First-principles data

Crystal  Space group  measured  Functional  Result
PtTiF7  Ccce  -  r²SCAN+rVV10  crystallographic density D_x 4.64 g cm⁻³; formation energy with respect to competing phases 176 meV atom⁻¹; cohesion energy 4.38 eV per atom
TiSc₂N₂  P2₁/m  -  r²SCAN  crystallographic density D_x 4.22 g cm⁻³; cohesion energy 6.14 eV per atom; Fermi-level density of states 0.369 per eV per atom
Co₇Si  Fm3̄m  -  r²SCAN  mean atomic volume 11 Å3/atom
MnCuO₂  C2/m  volume = 11.38 Å³/atom (diffraction)  r²SCAN+U+rVV10  mean atomic volume 11 Å3/atom